DFT results

1. bixbyite In2O3 (Ia-3), biaxially strained by +3% in the (111) plane, cell otherwise fixed: PBEsol (remark: without LO-TO splitting) highest optical phonon frequency at Γ 557 cm-1 [measured: unstrained In2O3 (cubic bixbyite, Ia-3): highest zone-centre phonon 628 cm⁻¹ (powder, 300 K, Raman scattering)]
2. dhcp Pd (P63/mmc), uniaxial [11-20] strain of +1.6%: MEAM (force field) (remark: without LO-TO splitting) highest optical phonon frequency at Γ 195 cm-1